Computed values

## rutile SnO2 (P42/mnm), -0.75% uniaxial strain along [001]
CHGNet 0.3.0+D3(BJ) (machine-learned potential) results
lowest optical phonon at the zone centre (negative if imaginary): 74.31 cm⁻¹

## SnSi₃Ge₄ (R3m), -2.25% (0001) biaxial strain
SevenNet-l3i5 (machine-learned potential) results
volume: 22.9 Å³ per atom

## Ag4PdNiSn2 (Pm)
GGA-PBEsol results
energy of formation: -0.10 eV per atom

## Sr₆CN₂Se (P4/mmm)
GGA-PBE results
volume: 25.8 Å³ per atom

## SnC (P63mc), -1.6% uniaxial strain along [1-100]
GGA-PBE results
energy relative to the unstrained cell: 3.010 meV/atom
uniaxial stress, positive in tension: -3.581 GPa

## CaBaHf2O6 (Amm2), on the lattice of CaPbHf2O6
HSE06@PBE results
calculated smallest direct gap: 5.610 eV

## TiSF₂ (P4/mmm)
PET-OMAD-S (machine-learned potential) results
volume: 17.4 Å³ per atom

## NaLaZr2O6 (P4/mmm), at 4 GPa
HSE06@PBE results
calculated band gap: 5.03 eV

## K₂ScCuI₆ (Fm3̄m)
GGA-PBEsol results
energy of formation: -1.21 eV per atom

## Fe₂Ni₂O (Cmmm), uniaxial strain ∥ [001]: +1.5%, transverse dimensions constant
GGA-PBEsol results
density of states within about 0.2 eV of the Fermi level: 0.711 states/eV per atom
spin polarisation near the Fermi level: -57.40 %
largest spin moment on one atom: 2.926 μB
energy relative to the unstrained cell: 1.624 meV/atom
uniaxial stress, positive in tension: 4.175 GPa

## YZnPb (Imma)
r²SCAN results
density of states within about 0.2 eV of the Fermi level: 0.642 states/eV per atom

## CoNi₃Si₈ (Pmmm), under 5 GPa pressure
GGA-PBEsol results
remark: doubtful
density of states within about 0.4 eV of the Fermi level: 0.175 states/eV per atom

## NiZnSn2 (P-3m1)
DFT-LDA results
lowest optical phonon at the zone centre (negative if imaginary): 122.7 cm⁻¹

## SrRuO3 (Imma)
r²SCAN results
density of states within about 0.2 eV of the Fermi level: 0.258 states/eV per atom
spin polarisation near the Fermi level: -99.22 %
largest spin moment on one atom: 1.142 μB
expt.: SrRuO3 (Pnma): ordered moment = 1.4 μB (for Ru, neutron powder diffraction)

## Ge₇S₂Se₅ (C2/m)
PET-MAD-S 1.6 (machine-learned potential) results
bulk modulus: 40 GPa

## MgTiO3 (P4mm), at 5 GPa
GW (G0W0 from PBE) results
calculated smallest direct gap: 5.000 eV
expt.: MgTiO3 (geikielite, R-3) at ambient pressure: band gap = 3.7 eV

## Nd4MnCd (F-43m)
GGA-PBE results
energy of formation: -0.03 eV per atom

## SrCaRu₂O₆ (I4̄2m), under 12 GPa pressure
vdW-DF results
remark: doubtful
volume: 11.7 Å³ per atom

## Ga₂SeS (P3m1)
PBE+D3(BJ) results
bulk modulus: 33 GPa

## B₂NP (P3m1), under 4 GPa pressure
r2SCAN+D3(BJ) results
density of states within about 0.4 eV of the Fermi level: 0.213 states/eV per atom

## ZrSi₃O₈ (R3m)
revPBE results
energy of formation: -2.68 eV per atom

## NaTi₂CAs (P4mm), uniaxial strain ∥ [100]: -3.6%, transverse dimensions constant
MACE-MPA-0 (machine-learned potential) results
energy relative to the unstrained cell: 8.800 meV/atom
uniaxial stress, positive in tension: -3.912 GPa

## HfZr2TiO8 (P-42m), +0.75% uniaxial strain along [001]
GGA-PBEsol results
energy relative to the unstrained cell: 0.514 meV/atom
uniaxial stress, positive in tension: 2.302 GPa

## HfTiC (R3m)
PET-MAD-S 1.6 (machine-learned potential) results
volume: 14.7 Å³ per atom